Q: What does SevenNet-l3i5 (machine-learned potential) give for HfZrCSi (R3m) (remark: without LO-TO splitting)?
A: The highest-frequency Γ mode without LO–TO splitting is 516 cm⁻¹.

Q: What does PBEsol give for Li2TiF6 (P42/mnm) (remark: without LO-TO splitting)?
A: The highest-frequency Γ mode without LO–TO splitting is 700 cm⁻¹.

Q: What does SevenNet-l3i5 (machine-learned potential) give for Ba2HfBiO6 (R-3) (remark: without LO-TO splitting)?
A: The highest-frequency Γ mode without LO–TO splitting is 694 cm⁻¹.

Q: What does HSE06+D3(BJ) give for urea phase IV (CH4N2O) (pressurized to 1 GPa) (remark: without LO-TO splitting)?
A: The highest-frequency Γ mode without LO–TO splitting is 3651 cm⁻¹.

Task: estimate the SevenNet-0 (machine-learned potential) result for Ni3CuAl3 (R3m) (remark: without LO-TO splitting).
Answer: highest-frequency Γ mode without LO–TO splitting 421 cm⁻¹

Task: estimate the PET-OMAD-S (machine-learned potential) result for In3B2As5 (Imm2) (remark: without LO-TO splitting).
Answer: highest-frequency Γ mode without LO–TO splitting 588 cm⁻¹

Q: What does MACE-MPA-0 (machine-learned potential) give for CoLa2C2 (I4/mmm) (remark: without LO-TO splitting)?
A: The highest-frequency Γ mode without LO–TO splitting is 613 cm⁻¹.

Task: estimate the HSE06 result for Ta5Mo2 (C2/m) (remark: without LO-TO splitting).
Answer: highest-frequency Γ mode without LO–TO splitting 232 cm⁻¹

Task: estimate the PBEsol result for Ta4Al23 (P63/mmc) (remark: without LO-TO splitting).
Answer: highest-frequency Γ mode without LO–TO splitting 430 cm⁻¹

Task: estimate the PET-OMat-S (machine-learned potential) result for La2Ir3CuIn4 (P-4m2) (remark: without LO-TO splitting).
Answer: highest-frequency Γ mode without LO–TO splitting 198 cm⁻¹

Task: estimate the MACE-MPA-0 (machine-learned potential) result for NaLiSe (Cmme) (remark: without LO-TO splitting).
Answer: highest-frequency Γ mode without LO–TO splitting 509 cm⁻¹

Q: What does MACE-MPA-0 (machine-learned potential) give for SnGeSi3 (C2/m) (remark: without LO-TO splitting)?
A: The highest-frequency Γ mode without LO–TO splitting is 396 cm⁻¹.

Task: estimate the HSE06 result for Hf2Ni4ZnAl (P-3m1) (remark: without LO-TO splitting).
Answer: highest-frequency Γ mode without LO–TO splitting 356 cm⁻¹

Task: estimate the MACE-MPA-0 (machine-learned potential) result for Cu8Ru (I4/mmm) (remark: without LO-TO splitting).
Answer: highest-frequency Γ mode without LO–TO splitting 211 cm⁻¹

Task: estimate the PBEsol result for LiHg2TlSe4 (I-42m) (remark: without LO-TO splitting).
Answer: highest-frequency Γ mode without LO–TO splitting 340 cm⁻¹

Q: What does PBEsol give for ZnGeN2 (R3m) (remark: without LO-TO splitting)?
A: The highest-frequency Γ mode without LO–TO splitting is 767 cm⁻¹.
Experimentally, ZnGeN2 (Pna21) has a highest zone-centre phonon of 785.9 cm⁻¹ (single crystal, polarized micro-Raman).

Task: estimate the PET-OMat-S (machine-learned potential) result for Co4In3Sn3 (P2/c) (remark: without LO-TO splitting).
Answer: highest-frequency Γ mode without LO–TO splitting 232 cm⁻¹

Task: estimate the PBEsol result for TiTe3Se (Ama2) (remark: without LO-TO splitting).
Answer: highest-frequency Γ mode without LO–TO splitting 286 cm⁻¹

Q: What does LDA give for PbLiSeF (P4/nmm) (remark: without LO-TO splitting)?
A: The highest-frequency Γ mode without LO–TO splitting is 424 cm⁻¹.

Q: What does PET-OMat-S (machine-learned potential) give for HfMoSi (P-62m) (remark: without LO-TO splitting)?
A: The highest-frequency Γ mode without LO–TO splitting is 404 cm⁻¹.

Q: What does PBEsol give for LiTiRhPb (F-43m) (remark: without LO-TO splitting)?
A: The highest-frequency Γ mode without LO–TO splitting is 386 cm⁻¹.

Task: estimate the SevenNet-l3i5 (machine-learned potential) result for ScMnGa (P4/nmm) (remark: without LO-TO splitting).
Answer: highest-frequency Γ mode without LO–TO splitting 261 cm⁻¹

Q: What does r2SCAN give for Li3PO4 (Pnma) (remark: without LO-TO splitting)?
A: The highest-frequency Γ mode without LO–TO splitting is 1150 cm⁻¹.
Experimentally, it has a highest zone-centre phonon of 1153 cm⁻¹ (powder, infrared absorption).

Task: estimate the r²SCAN+D3(BJ) result for NbPt4Se8Te2 (P3m1) (remark: without LO-TO splitting).
Answer: highest-frequency Γ mode without LO–TO splitting 260 cm⁻¹